Simulation summary

1. ZrNbN2 (Pmma): HISS calculated band gap 0.00 eV
2. In$_3$AlAs$_4$ (P3m1): HSE calculated band gap 0.82 eV
3. Ga$_2$Al$_2$As$_3$Sb (Cmm2), uniaxially strained by +3% along [010], zero transverse strain: MN15 calculated band gap 2.13 eV
4. Sr2Sb5As (Cm): rev-vdW-DF2 calculated band gap 0.00 eV
5. Ca$_2$NiSbO$_6$ (Fm$\bar{3}$m): GGA-PBEsol calculated band gap 0.00 eV
6. NiSe$_2$ (P$\bar{3}$m1), +2.4% equibiaxial strain in (0001): HISS+SOC calculated band gap 0.00 eV
7. LiNi$_2$AsP (Cmcm): GGA-PBEsol calculated band gap 0.00 eV
8. SrZn$_2$F$_6$ (C2/m), -1.2% equibiaxial strain in (001): HSE calculated band gap 6.97 eV
9. CoIr$_3$Sb$_4$S$_4$ (R3): BLYP+U calculated band gap 0.95 eV
10. Ba$_2$CN$_2$BrI (Cm), at a pressure of 1.5 GPa: HSE calculated band gap 4.98 eV
11. kesterite Ag₂ZnGeS₄: AM05 calculated band gap 1.01 eV [experiment: Ag2ZnGeS4 (phase not stated): band gap 2.5 eV (powder)]
12. B2 ZrRu: vdW-DF calculated band gap 0.00 eV
13. CdTe (P3m1): GGA-PBEsol calculated band gap 0.66 eV [experiment: CdTe (phase not stated): band gap 1.44 eV (300 K, direct; zincblende and wurtzite not distinguished)]
14. CaRuO$_4$ (I4$_1$/a), -1% equibiaxial strain in (001): HSE calculated band gap 2.03 eV
15. AuSeH (P$\bar{1}$): rVV10 (remark: doubtful: it relaxed to a cell whose proportions differ from the given one's by over 8%) calculated band gap 0.00 eV
16. GaAlO3 (R3c): MVS calculated band gap 5.23 eV [experiment: GaAlO3 (alloy, R-3c): band gap 6.45 eV (film, XPS energy-loss onset)]
17. Sn$_2$TeSe$_4$S$_2$ (C2): SCAN calculated band gap 0.65 eV
18. ilmenite NiTiO3 (R-3), -1.5% uniaxial strain along [0001], other dimensions held: GGA-PBEsol (remark: not the ground state) calculated band gap 0.77 eV
19. Mo2GeSi3 (P4/nmm): HSE calculated band gap 0.00 eV
20. Ca$_3$MgF$_8$ (Immm), lattice fixed to that of MgCd$_3$F$_8$: TM calculated band gap 6.55 eV
21. Ge$_3$Si$_2$ (R$\bar{3}$m), +4.5% equibiaxial strain in (0001), other strain components zero: CAM-B3LYP calculated band gap 2.81 eV [experiment: Si0.4Ge0.6 (alloy, amorphous): optical gap 1.41 eV (film, hydrogenated alloy)]
22. In$_4$AlN$_3$Sb$_2$ (Imm2): HISS calculated band gap 0.00 eV
23. Nb2O5 (C2/m), +1.6% uniaxial strain along [100], other dimensions held: HSE calculated band gap 3.95 eV [experiment: unstrained Nb2O5 (phase not stated): band gap 3.48 eV]
24. Ag$_2$Bi$_2$O$_2$SSe (P4mm): HISS+SOC calculated band gap 1.21 eV